Compound  Space group  Case  Theory  Remark  Result  experiment
Pt1 Se6 Sn1 Zr1  -  two-dimensional (2D) nanosheet, constrained to the HfZrSnSe₆ lattice  LDA  -  computed band gap 0.63 eV  -
ordered ZnS₀.₆Se₀.₄  R3m  -  GGA-PBEsol  -  volume 20.4 Å³/atom  -
In4Ga2P3Sb3  Cm  -0.8% biaxial strain in the (001) plane  LAK  -  energy relative to the unstrained cell 1.225 meV/atom; mean in-plane stress, positive in tension -0.814 GPa  -
Al2 K1 O6 Ta1  P4mm  -  RPBE  -  formation energy -2.15 eV/atom  -
Mn1 Ni1 O6 V2  P1̄  -  PBE+U  -  formation energy -2.08 eV/atom  -
2H-WSe₂  -  -  LDA  -  lowest optical phonon at the zone centre (negative if imaginary) 25.22 cm⁻¹  -
corundum-type Ti₂O₃  R3̄c  -  BLYP  doubtful  density of states within about 0.2 eV of the Fermi level 0.454 states/eV per atom  -
ordered Hf₀.₂₅Zr₀.₅Ti₀.₂₅Si₂  Cm  -  GGA-PBE  -  density of states within about 0.4 eV of the Fermi level 0.267 states/eV per atom  -
Ag1 H2 Na1 O2  Pma2  -  HSE06@PBE  -  computed band gap 2.74 eV  -
KMgH3  Pm-3m  -0.75% biaxial strain in the (001) plane  GGA-PBEsol  -  energy relative to the unstrained cell 0.565 meV/atom; mean in-plane stress, positive in tension -0.646 GPa  -
ordered ScIn₀.₅Ga₀.₅O₃  R3  +2.4% strain along [112̄0], no Poisson relaxation  GGA-PBEsol  -  mean distance to the nearest neighbour 2.031 Å; shortest distance from In to its first shell of neighbours 2.140 Å; longest distance from In to its first shell of neighbours 2.294 Å  -
Ir1 Si1  P2₁3  under uniaxial strain of +0.5% in the [001] direction  GGA-PBEsol  -  energy relative to the unstrained cell 0.242 meV/atom; uniaxial stress, positive in tension 1.217 GPa  -
As1 F1 Na4  R3̄m  -  PET-MAD-S 1.6 (machine-learned potential)  -  volume 20.3 Å³/atom  -
Mn3S2Se  I-4m2  -1.2% biaxial strain in the (001) plane  GGA-PBE  not the ground state  lattice constant a 4.009 Å; lattice constant c 17.48 Å; density 3.641 g/cm³; mean distance to the nearest neighbour 2.459 Å; shortest distance from Se to its first shell of neighbours 2.551 Å; longest distance from Se to its first shell of neighbours 2.551 Å  -
Co1 Cu4 Ni2  Imm2  -  GGA-PBE  -  formation energy 0.08 eV/atom  -
Ag1 Cr1 S1 Se1  R3m  -  SCAN  -  mean electron effective mass 0.45 m_e  -
C1 Hf1 N1 V1  P4/mmm  constrained to the TiHfCN lattice  r²SCAN  -  density of states within about 0.2 eV of the Fermi level 0.422 states/eV per atom; mean Fermi velocity 4.031 10⁵ m/s; spin polarisation near the Fermi level 65.18 %  -
BeFeNi2  P4/mmm  +0.75% biaxial strain in the (001) plane  GGA-PBE  -  volume 10.1 Å³/atom  -
ordered Si₂.₅Ge₀.₅N₄  Cc  +2% biaxial strain parallel to (001), zero out-of-plane strain  r²SCAN  -  hole mass (harmonic mean over directions) 1.354 m_e; mean in-plane stress, positive in tension 10.44 GPa  -
WMo3  P2/m  -  SCAN  -  density of states within about 0.2 eV of the Fermi level 0.509 states/eV per atom; mean Fermi velocity 7.797 10⁵ m/s  -
In6As5Sb  Pm  -  LDA  doubtful: it includes the strain energy of another functional's geometry  formation energy -0.17 eV/atom  -
osbornite (TiN)  -  -  PET-OMat-S (machine-learned potential)  -  volume 9.6 Å³/atom  volume 9.49 Å³/atom (diffraction)
Ga3 In2 Y3  P6̄m2  -  LDA  -  density 6.407 g/cm³; mean distance to the nearest neighbour 3.035 Å; lattice constant a 6.651 Å; lattice constant c 4.774 Å; mean distance from the Y site to its 12 nearest neighbours 3.177 Å  -
Al1 B3 N4  Imm2  -  GLLB-SC  doubtful  hole mass (harmonic mean over directions) 1.309 m_e  -
L1₀-ordered AuAg  -  under uniaxial strain of -3% in the [100] direction  PBE+D3(BJ)  -  lowest optical phonon at the zone centre (negative if imaginary) 94.53 cm⁻¹  -
Nb1 O5 Ta1  Pm  under uniaxial strain of -1.5% in the [100] direction  GGA-PBE  -  energy relative to the unstrained cell 2.394 meV/atom; uniaxial stress, positive in tension -3.448 GPa  -
As1 Nb4 P5 Ta2  Imm2  +3% strain along [001], no Poisson relaxation  r²SCAN  -  energy relative to the unstrained cell 11.89 meV/atom; uniaxial stress, positive in tension 7.971 GPa  -
calcite-type FeBO₃  -  -  CHGNet 0.3.0 (machine-learned potential)  not the ground state  volume 9.3 Å³/atom  volume 8.95 Å³/atom (diffraction)
Cs2 Cu1 I6 Mn1  P3̄m1  -  GGA-PBE  -  density 4.726 g/cm³; mean distance to the nearest neighbour 3.104 Å; lattice constant a 8.203 Å; lattice constant c 6.909 Å; mean distance from the Cu site to its 6 nearest neighbours 2.860 Å  -
Hf1 S2 Se2 Sn1  -  two-dimensional (2D) nanosheet, uniaxial strain of -1% in the sheet plane, transverse to the shortest primitive vector  GGA-PBEsol  doubtful  work function 5.93 eV  -
La2 O6 Ru1 V1  P4/mmm  at p = 7.5 GPa  GGA-PBE  -  volume 11.8 Å³/atom  -
Ge2 Nb1 Ni1 Si2  F222  -  MACE-MPA-0 (machine-learned potential)  -  formation energy -0.13 eV/atom  -